First-principles data

Task: estimate the PBE result for A15 GeNb3 in Pm-3n.
Answer: volume 17 Å³ per atom
In the lab, it shows a volume of 17.25 Å³/atom (diffraction).

Task: estimate the PW91 result for Cd in Fm-3m.
Answer: volume 23 Å³ per atom
When Cd (P63/mmc) is measured, the volume is 21.59 Å³/atom (diffraction).

Q: What does vdW-DF give for cubic perovskite HfO3Pb?
A: The shear modulus (Hill average) is 84.48 GPa, the Young's modulus (Hill average) is 214.3 GPa, the elastic constant C11 is 286.0 GPa, the elastic constant C12 is 88.03 GPa and the elastic constant C44 is 75.99 GPa.

Task: estimate the PET-OMAD-S (machine-learned potential) result for orthorhombic BiSbSe3 in Immm (remark: without LO-TO splitting).
Answer: top optical phonon 171 cm⁻¹

Q: What does PW91 give for hexagonal InSe2Ta in P-6m2?
A: The density of states within about 0.2 eV of the Fermi level is 0.458 states/eV per atom and the mean Fermi velocity is 4.436 10⁵ m/s.

Task: estimate the LDA result for hexagonal ordered Co2In0.5Ga0.5 in P-6m2.
Answer: density of states within about 0.2 eV of the Fermi level 1.671 states/eV per atom, spin polarisation near the Fermi level -64.40 % and largest spin moment on one atom 1.312 μB

Task: estimate the r2SCAN result for tetragonal In5N2Sb3 in I-4m2 (+1.6% (001) biaxial strain).
Answer: density of states within about 0.2 eV of the Fermi level 0.314 states/eV per atom

Task: estimate the EAM (force field) result for orthorhombic Fe2Ni2Pd3Pt in Pmm2 (-0.8% (001) biaxial strain).
Answer: volume 13 Å³ per atom

Q: What does r2SCAN give for rhombohedral AsBi3Se3 in R3m?
A: The volume is 34 Å³ per atom.

Q: What does PW91 give for rhombohedral Li2O6TiW in R3?
A: The lowest optical phonon at the zone centre (negative if imaginary) is 176.6 cm⁻¹.

Task: estimate the r2SCAN result for monoclinic MoNbS3Se in Pm.
Answer: theoretical band gap 0.0 eV

Task: estimate the PBE result for beta-Ta in P4_2/mnm (biaxially strained by +1% in the (001) plane, cell otherwise fixed).
Answer: mean distance to the nearest neighbour 2.753 Å, shortest distance from Ta to its first shell of neighbours 2.664 Å and longest distance from Ta to its first shell of neighbours 3.401 Å

Task: estimate the PBEsol result for rhombohedral MgNi3O4 in R-3m.
Answer: lattice constant a 5.854 Å, lattice constant c 7.145 Å, density 6.212 g/cm³, mean distance to the nearest neighbour 2.067 Å, shortest distance from Mg to its first shell of neighbours 2.067 Å and longest distance from Mg to its first shell of neighbours 2.067 Å

Q: What does PBEsol+U give for VRuO4 in Cmmm?
A: The theoretical band gap is 0.0 eV.

Task: estimate the MACE-MPA-0 (machine-learned potential) result for rhombohedral ordered Sn0.2Ge0.2Si0.6 in R3m.
Answer: shear modulus (Hill average) 33.45 GPa, Young's modulus (Hill average) 86.99 GPa, elastic constant C11 118.1 GPa, elastic constant C12 48.14 GPa, elastic constant C13 46.39 GPa and elastic constant C33 136.8 GPa

Task: estimate the LDA result for rhombohedral BiSb3Se6 in R3m.
Answer: theoretical band gap 0.0 eV